Calculated properties

An oxygen dopant on a nitrogen site (ON) in TaMgN2 (space group I41/amd, No. 141) (substitution level 1/16) was studied in DFT (r2SCAN), where its lattice constant a equals 4.295 Å, its lattice constant c equals 8.834 Å, its mean distance from the doped site to its 6 nearest neighbours equals 2.220 Å and its change in volume per atom equals 0.210 %.

The (100) face of RuYSi (space group P4/nmm, No. 129) (slab thickness = 18.7 Å) was studied in DFT (PBEsol), where its density of states within about 0.2 eV of the Fermi level equals 0.759 states/eV per atom.

Within vdW-DF, WV4Zr (space group F-43m, No. 216) is found to have a density of states within about 0.4 eV of the Fermi level of 1.293 states/eV per atom.

The (010) face of HgCsBrI2 (space group P21/m, No. 11) (slab thickness = 13.4 Å) was studied in v2-sregTM, where its ionization potential equals 6.18 eV.

Within r2SCAN+D3(BJ), a zirconium dopant on a magnesium site (ZrMg) in wurtzite MgSe (substitution level 1/36) is found to have a net spin moment of the cell of 2 μB and a largest spin moment on one atom of 1.209 μB.

Within DFT (r2SCAN), a lutetium dopant on a niobium site (LuNb) (6-fold site) in Nb3B2 (space group P4/mbm, No. 127) (16.7% Lu substitution) is found to have a density of states within about 0.4 eV of the Fermi level of 0.469 states/eV per atom.

PtNi5Al6 (space group Cmmm) was studied in hybrid DFT (HSE06), where its density of states within about 0.4 eV of the Fermi level equals 0.307 states/eV per atom.

The (010) surface of InAlSe2 (space group Cc) (13.0 Å film) was studied in DFT-LDA, where its ionization potential equals 5.06 eV.

Within DFT (PBEsol), the (100) face of Al2Rh2Sr (space group P4/nmm, No. 129) (slab thickness = 4.3 Å) is found to have a work function of 2.76 eV.

Within MS-B86bl, ordered Hf0.5Ti0.5Te2 (space group P2/m, No. 10) (remark: doubtful) is found to have a density of states within about 0.4 eV of the Fermi level of 0.360 states/eV per atom.

Within r2SCAN+D3(BJ), AlCaAsO (space group P63mc, No. 186) (remark: doubtful) is found to have an electron effective mass of 0.32 m_e.

A boron dopant on a carbon site (BC) (site 1 of 3) in Ag2CO3 (space group P-6, No. 174) (substitution level 1/6) was studied in DFT (r2SCAN), where its lattice constant a equals 9.069 Å, its lattice constant c equals 3.255 Å, its mean distance from the doped site to its 3 nearest neighbours equals 1.373 Å and its change in volume per atom equals -0.456 %.

Within DFT (PBEsol), CsCl-type CsAu (space group Pm-3m) (remark: doubtful) is found to have a mean electronic relative permittivity of 6.161 and a long-wavelength refractive index (mean over directions) of 2.482.

A hafnium dopant on a tungsten site (HfW) (site 2 of 3) in MoW6Nb (space group Cmmm, No. 65) (substitution level 1/24) was studied in DFT (r2SCAN), where its density of states within about 0.4 eV of the Fermi level equals 0.405 states/eV per atom.

Within DFT (PBEsol), a neutral tin-on-palladium antisite defect (SnPd) in Sn4Ni2Pd (space group R-3m, No. 166) (28 atoms/cell) is found to have a density of states within about 0.4 eV of the Fermi level of 0.373 states/eV per atom.

A tantalum dopant on a molybdenum site (TaMo) (site 3 of 3) in Mo5Nb6Ge (space group C2/m, No. 12) (substitution level 1/10) was studied in SevenNet-0 (machine-learned potential), where its substitution energy equals 0.19 eV.

HgZnBa3P4 (space group Cm, No. 8) was studied in DFT (PBEsol), where its density equals 5.722 g/cm³, its mean distance to the nearest neighbour equals 2.692 Å, its lattice constant a equals 16.50 Å, its lattice constant b equals 4.397 Å, its lattice constant c equals 6.964 Å and its β of the conventional cell equals 112.9 °.

TiNi5 (space group Cmmm) was studied in DFT (PBEsol), where its elastic Debye temperature equals 492.6 K.

The (110) face of MoTi2Mg (space group P4/mmm, No. 123) (slab thickness = 4.5 Å) was studied in DFT (r2SCAN), where its density of states within about 0.2 eV of the Fermi level equals 1.051 states/eV per atom.

Within mTASK, the (010) surface of InGa4PAs4 (space group Imm2) (8.1 Å film) is found to have an electron affinity of 3.22 eV.

Within hybrid DFT (HSE06), the (010) face of ordered In0.5Al0.5P0.5Sb0.5 (space group Cc, No. 9) (slab thickness = 12.7 Å) is found to have a surface energy of 0.61 J/m2.

Within r2SCAN+rVV10, a neutral Li vacancy in LiLa2SbO6 (space group P21/c) (40-atom cell) is found to have a calculated widest gap near the Fermi level of 4.989 eV and a calculated gap between filled and empty levels of 0.000 eV.

A neutral missing chlorine atom (VCl) (site 1 of 3) in MnKCl3 (space group P-1, No. 2) (30-atom host supercell, chemical potentials taken from the elemental phases) was studied in r2SCAN+rVV10 (remark: doubtful: it includes the strain energy of another functional's geometry), where its formation energy equals 4.39 eV.

Within rVV10, a sodium dopant on a bismuth site (NaBi) (site 2 of 2) in Bi2SrO4 (space group C2/m, No. 12) (substitution level 1/8) (remark: doubtful: the moment doesn't fit the electron count, so bands are partly filled on this k-mesh) is found to have a net spin moment of the cell of 1.333 μB and a largest spin moment on one atom of 0.745 μB.

Within PET-OMat-S (machine-learned potential), IrRuBaGe2 (space group I-4m2, No. 119) (remark: without LO-TO splitting) is found to have a highest zone-center phonon of 257 cm-1.

The (100) face of FeZr2Si2 (space group P4/mbm, No. 127) (slab thickness = 12.3 Å) was studied in DFT (r2SCAN), where its mean distance to the nearest neighbour equals 2.483 Å, its distance between the film's outermost nuclei equals 11.45 Å and its shortest distance between two atoms equals 2.281 Å.

Within PET-MAD-S 1.6 (machine-learned potential), a neutral missing lanthanum atom (VLa) in YLa2MgN (space group P4/mmm, No. 123) (30-atom host supercell, chemical potentials taken from the elemental phases) is found to have a formation energy of 2.27 eV.

Within hybrid DFT (HSE06), Li substituting for Mg in MgAuAg3 (space group C2/c) (1 in 6) (remark: doubtful: it includes the strain energy of another functional's geometry) is found to have a substitution energy of 0.18 eV.

Within PBEsol+DMFT, a nickel dopant on a rhodium site (NiRh) in RhAsS (space group Pca21, No. 29) (substitution level 1/8) is found to have a largest lasting moment of a d shell in the paramagnet of 0.186 μB and a largest instantaneous moment of a d shell of 1.166 μB.

Within r2SCAN+rVV10, AlMn2Si (space group I4/mmm, No. 139) is found to have a volume of 12.3 Å³/atom.

Au2Cu2ZrLi (space group Imm2, No. 44) was studied in DFT (r2SCAN) (remark: doubtful), where its lattice constant b equals 5.459 Å.

Within HSE06+D3, a two-dimensional (2D) nanosheet of ordered HfS0.5Se1.5 (space group P2/m, No. 10) (1-layer slab) is found to have a calculated smallest direct gap of 1.427 eV and a hole mass (harmonic mean over directions) of 0.202 m_e. Experimentally, bulk HfS0.5Se1.5 (alloy, P-3m1) has a band gap of 1.35 eV (300 K, optical absorption edge).